Simulation summary

With revPBE+D3, we obtain for S (P3221) an orientationally averaged effective hole mass (harmonic average) of 0.812 m_0.

Calculations on Sr2ZrHfO6 (strontium zirconium hafnium oxide) (P4/mmm, no. 123) (16 GPa) with revPBE (remark: doubtful) yield an orientationally averaged effective hole mass (harmonic average) of 1.191 m_0.

With MACE-MPA-0 (machine-learned potential), we obtain for intermetallic TiTaMoCo9 (P4mm, no. 99) a wavenumber of the lowest-lying optical phonon at the Brillouin zone centre (negative if imaginary) of 96.45 cm⁻¹.

With DFT (r2SCAN), we obtain for PbHgS2 (lead mercury sulfide) (R-3m, no. 166) a V/N of 23.7 Å³/atom.

In the lab, unstrained MnO (Fm-3m) shows a volume of 10.96 Å³/atom (diffraction). Calculations on MnO (manganese oxide) (R-3m, no. 166) (-2% (0001) biaxial strain) with DFT-PBE yield a V/N of 10.7 Å³/atom.

With SCAN, we obtain for TaMo2B6 (tantalum molybdenum boride) (P6/mmm, no. 191) an electronic density of states near the Fermi level (within about 0.2 eV) of 0.455 states/eV per atom.

Measurements on In2Ge2O7 (C2/m) find a volume of 12.54 Å³/atom (diffraction). With PET-OMat-S (machine-learned potential), we obtain for thortveitite-type In2Ge2O7 (C2/m, no. 12) a V/N of 13.5 Å³/atom.

Calculations on AlB3N4 (Imm2, no. 44) (0.5 GPa) with PBE+D3(BJ) yield a cell length a of 2.636 Å, a unit cell dimension b of 13.04 Å, a c-axis length of 4.703 Å, a calculated density of 2.370 g/cm^3, a mean nearest-neighbour (NN) spacing of 1.499 Å and a minimum distance from Al to its nearest neighbors of 1.660 Å.

Calculations on MgCd2HgSe4 (magnesium cadmium mercury selenide) (Amm2, no. 38) with DFT-PBE yield a calculated density of 5.423 g/cm^3, a mean nearest-neighbour (NN) spacing of 2.648 Å, a cell length a of 4.370 Å, a unit cell dimension b of 8.706 Å, a c-axis length of 12.32 Å and a mean distance between the selenium site and the 4 closest atoms of 2.671 Å.

With DFT (LDA), we obtain for PbZnTe2 (lead zinc telluride) (P-4m2, no. 115) (remark: doubtful: the cell is unstable against strain in DFT) a C11 of 50.89 GPa, a C12 of 23.78 GPa, a C13 of 37.65 GPa, a C33 of 67.84 GPa and a C44 of -26.07 GPa.

Measurements on SnSb (rhombohedral, incommensurately modulated superlattice, R-3m) find a Debye temperature of 208 K (calorimetric, specific heat). Calculations on NaCl-type SnSb with DFT-PBE yield a Hill-averaged Poisson ratio of 0.285, a polycrystalline longitudinal sound velocity of 3.563 km s⁻¹, a shear sound speed (polycrystalline) of 1.954 km s⁻¹ and an elastic Debye temperature θD of 210.0 K.

Calculations on CaBaS2 (calcium barium sulfide) (R-3m, no. 166) with DFT-PBE yield an E_form of -2.07 eV atom⁻¹.

Experimentally, GaN (P63mc) has a formation enthalpy of -130 kJ/mol, or -0.67 eV per atom (a quantity whose measured values have been debated). With r2SCAN+D3(BJ), we obtain for GaN (gallium nitride) (P63/mmc, no. 194) an E_form of -0.13 eV atom⁻¹.

Calculations on marcasite-type FeSe2 with WC yield a theoretical direct gap Eg,dir of 0.928 eV.

Calculations on YFeS3 (Pm-3m) with PET-OMat-S (machine-learned potential) yield an E_form of -0.76 eV atom⁻¹.

With DFT-PBE, we obtain for CuPt-type GaCuS2 (remark: doubtful) a total-energy difference E − E_I-42d of 175.2 meV atom⁻¹.

With DFT-PBEsol, we obtain for a sheet of MoTe2 a theoretical direct gap Eg,dir of 1.177 eV.

Calculations on Ti6BSnSi (P-6, no. 174) with DFT-PBEsol yield a V/N of 15.3 Å³/atom.

Calculations on Cs2PbSnBr6 (cesium lead tin bromide) (I4/mmm, no. 139) with DFT-PBEsol yield a V/N of 39.5 Å³/atom.

Calculations on Ge2SiN4 (P21/m, no. 11) with r2SCAN+D3(BJ) yield a theoretical direct gap Eg,dir of 3.454 eV.

With PET-OMat-S (machine-learned potential), we obtain for intermetallic Ag3Cu3In2 (Pmm2, no. 25) (-2% axial strain in the [100] direction) (remark: doubtful: it relaxed to a cell whose proportions differ from the given one's by over 8%) a V/N of 17.8 Å³/atom.

With DFT (r2SCAN), we obtain for Sn2SiGeO8 (Immm, no. 71) a V/N of 10.3 Å³/atom.

Experimentally, unstrained TiSrO3 (cubic perovskite, Pm-3m) has a smallest direct gap of 3.75 eV. Calculations on cubic perovskite TiSrO3 (same cell size and shape as BaTiO3) with GW (G0W0 from PBEsol) yield a theoretical direct gap Eg,dir of 3.555 eV.

With DFT (r2SCAN), we obtain for HfVO4 (hafnium vanadium oxide) (Pc, no. 7) (ferromagnetically ordered) a magnetization M of 0.17 Bohr magnetons per atom.

Experimentally, SbO2 (Pna21) has a volume of 12.83 Å³/atom (diffraction). With DFT-PBEsol, we obtain for SbO2 (I41/amd) a V/N of 15.4 Å³/atom.

Calculations on LiNiO2 (lithium nickel oxide) (P4/mmm, no. 123) with DFT-PBEsol yield an electronic density of states near the Fermi level (within about 0.2 eV) of 0.688 states/eV per atom, a mean carrier speed at the Fermi energy of 3.542 10⁵ m/s, a Hill shear modulus of 100.2 GPa, a polycrystalline Young's modulus (Hill) of 256.2 GPa, a C11 of 269.8 GPa and a C12 of 161.4 GPa.

With PBE+U, we obtain for CaZrV2O8 (calcium zirconium vanadium oxide) (I-4m2, no. 119) a largest atomic spin magnetic moment of 0.000 μB.

With DFT (r2SCAN), we obtain for SrAuAs (P63/mmc) (+1.5% biaxial strain in the (10-10) plane) a V/N of 25.3 Å³/atom.

Measurements on LiMnPO4 (Pnma) find an ordered moment of 5.2 μB (olivine, for Mn, neutron diffraction). Calculations on LiMnPO4 (Pnma) with hybrid DFT (HSE06) (remark: not the ground state) yield a largest atomic spin magnetic moment of 4.601 μB.

With MACE-MPA-0 (machine-learned potential), we obtain for Ti4In2CO (P-3m1) (-1% biaxial strain in the (0001) plane) a V/N of 14.7 Å³/atom.

With DFT (LDA), we obtain for Ge3Si (P-4m2) (-1% biaxial strain in the (100) plane) a V/N of 20.9 Å³/atom.

With DFT-PBEsol, we obtain for HfSiO4 (C2, no. 5) (remark: doubtful) a unit cell dimension b of 5.338 Å, a c-axis length of 9.792 Å and a β (conventional cell) of 91.81 deg.